Simulation summary

Measurements on CeCu2Si2 (I4/mmm) find an ordered moment of 0.1 μB (for Ce, spin-density wave, stoichiometric, approximate, neutron scattering). Calculations on tetragonal CeCu2Si2 (space group I4/mmm, tetragonal) with revTPSS yield a spin moment at the Ce site of 0.00 Bohr magnetons.
With optB86b-vdW, we obtain for K2NiF4-type Sr2RuO4 a spin moment at the Ru site of 0.00 Bohr magnetons.
Calculations on tetragonal Li2TiGeO5 (space group P4/nmm, tetragonal) (with r2SCAN cell and atomic positions) with r2SCAN with independent particles and r2SCAN's gap, at 589 nm yield an index of refraction of 1.98 and a refractive index anisotropy (Δn) of 0.0979.
With r2SCAN+rVV10, we obtain for tetragonal LiYF4 a ΔH_f of -4.1 eV/atom.
Calculations on tetragonal V5Si3 with r2SCAN-L yield a spin moment at the V site of 0.00 Bohr magnetons.
In the lab, CoP3 (Im-3) shows a band gap of 0.43 eV (skutterudite, 298 K). With vdW-DF2, we obtain for cubic CoP3 (space group Im-3, cubic) a computed band-gap energy of 0.0 eV.
Calculations on orthorhombic CoGa2O4 (space group Imma, orthorhombic) with PBEsol yield a spin moment at the Co site of 2.42 Bohr magnetons.
Calculations on CuMnO2 (space group C2/m) with r2SCAN+D3 yield a ΔH_f of -1.5 eV/atom.
Measurements on LaSi (Pnma) find a formation enthalpy of -130 kJ/mol, or -0.65 eV/atom (298 K). Calculations on FeB-type LaSi (space group Pnma, orthorhombic) with MACE-MPA-0 (a learned potential that was trained on PBE), at its own relaxed structure and not DFT's yield a ΔH_f of -0.8 eV/atom.
Experimentally, PbSiO3 (P2/c) has a formation enthalpy of -273.83 kcal/mol (alamosite). With MACE-MPA-0 (a learned potential that was trained on PBE), at its own relaxed structure and not DFT's, we obtain for alamosite (PbSiO3) a ΔH_f of -2.1 eV/atom.
When CsGeI3 (R3m) is measured, the band gap is 1.6 eV. With B3LYP, we obtain for rhombohedral CsGeI3 (using the r2SCAN-rVV10 relaxed structure) (remark: it relaxed far from the starting structure) a computed smallest valence-to-conduction band separation at the same k-point of 1.56 eV.
As measured, CaCl2 (Pnnm) has a volume of 28.09 Å³/atom (diffraction). Calculations on hydrophilite (CaCl2) with AM05 yield an atomic volume of 28 Å^3/atom.
Calculations on sodalite-type Ca4Al6WO16 (space group I-43m, cubic) with r2SCAN+D4 yield an isotropic shear modulus of 36.5 GPa, an isotropic modulus of elasticity E of 96.4 GPa, an isotropic Poisson's ratio of 0.321, an elastic tensor component C11 of 115 GPa, an elastic tensor component C12 of 77.1 GPa and an elastic tensor component C13 of 77.1 GPa.
Calculations on orthorhombic CsGdZnTe3 (space group Cmcm, orthorhombic) with PBE+D3 (remark: in its own antiferromagnetic order) yield a net magnetic moment μ of 0.0 μB per atom.
Calculations on monoclinic Mg7Si4O14(OH)2 (space group C2, monoclinic) with AM05 yield an isotropic shear modulus of 86.4 GPa, an isotropic modulus of elasticity E of 213 GPa and an isotropic Poisson's ratio of 0.234.
Calculations on trigonal Mn2ZnAs2 (space group P-3m1, trigonal) (with r2SCAN cell and atomic positions) with CAM-B3LYP yield a computed band-gap energy of 3.5 eV.
Experiment gives CsErZnSe3 (Cmcm) an optical gap of 2.56 eV (for the face normal to the 10.9 Å axis, at an unstated temperature, by optical absorption, on a single crystal). Calculations on CsErZnSe3 (space group Cmcm) (on the r2SCAN+rVV10 structure) with r2SCAN0 (remark: 4f levels left out) yield a computed smallest valence-to-conduction band separation at the same k-point of 4.09 eV.
With AM05, we obtain for Tl4PbTe3 (space group I4/mcm) a ΔH_f of -0.3 eV/atom.
Experimentally, Nd2CuO4 (I4/mmm) has a static permittivity of 19.3 (single crystal, in the basal plane, 300 K, infrared reflectance). Calculations on T′-Nd2CuO4 (space group I4/mmm, tetragonal) with r2SCAN+rVV10, with HSE06's ε∞ yield a total (electronic + ionic) dielectric constant of 16.
With MS2, we obtain for monoclinic Na2ZnGe2S6 (space group Cc, monoclinic) a unit-cell edge length a of 7.311 Å, a lattice constant b of 12.353 Å, a c-axis lattice parameter of 11.493 Å and an angle between the a and c axes of 100.76 deg.
When LaPdBi (F-43m) is measured, the band gap is 0.05 eV (polycrystal, Arrhenius slope of high-temperature resistivity). With vdW-DF2, we obtain for cubic LaPdBi (space group F-43m, cubic) a computed band-gap energy of 0.0 eV.
As measured, GaN (P63mc) has a formation enthalpy of -130 kJ/mol (a quantity whose measured values have been debated). With rev-vdW-DF2, we obtain for GaN a ΔH_f of -0.6 eV/atom.
When ZnF2 (P42/mnm) is measured, the refractive index is 1.497 (rutile, single crystal). With PBEsol, we obtain for rutile ZnF2 (space group P42/mnm) (remark: of the electrons alone, at long wavelengths) an index of refraction of 1.62 and a refractive index anisotropy (Δn) of 0.0343.
Calculations on monoclinic Ag3VO4 with r2SCAN0 yield a computed band-gap energy of 3.3 eV.
As measured, BaF2 (Fm-3m) has a zone-centre TO phonon of 184 cm⁻¹ (fluorite, 298 K). With AM05, we obtain for cubic BaF2 (space group Fm-3m) a ν_TO(Γ) of 168 cm^-1.
Experimentally, KV4O10 (Cmcm) has a volume of 13.26 Å³/atom (diffraction). Calculations on KV4O10 (space group Cmcm) with RPBE (remark: it relaxed far from the starting structure) yield an atomic volume of 17 Å^3/atom.
Experiment gives Ni2MnGa (Fm-3m) a formation enthalpy of -119 kJ/mol (give or take 0.04, by high-temperature direct reaction calorimetry). With r2SCAN+D3, we obtain for austenitic Ni2MnGa a ΔH_f of -0.4 eV/atom.
Calculations on monazite NdPO4 with optB88-vdW yield an elastic tensor component C33 of 201 GPa, an elastic tensor component C44 of 55.9 GPa and an elastic tensor component C66 of 51.8 GPa.
In the lab, Ba2Cu3O4Cl2 (I4/mmm) shows a volume of 19.10 Å³/atom (diffraction). Calculations on Ba2Cu3O4Cl2 (space group I4/mmm) with optB88-vdW yield an atomic volume of 19 Å^3/atom.
With PBE+D3, we obtain for orthorhombic RbTiO(AsO4) (space group Pna2_1, orthorhombic) a high-frequency dielectric constant of 3.87.
When CdSe (P63mc) is measured, a = 6.05 Å. Calculations on wurtzite CdSe with HSEsol yield a unit-cell edge length a of 4.296 Å and a c-axis lattice parameter of 6.999 Å.
Experimentally, SrF2 (Fm-3m) has a C44 of 31.7 GPa (cubic, single crystal, 298 K). Calculations on cubic SrF2 with MS2 yield an elastic tensor component C33 of 129 GPa, an elastic tensor component C44 of 34.3 GPa and an elastic tensor component C66 of 34.3 GPa.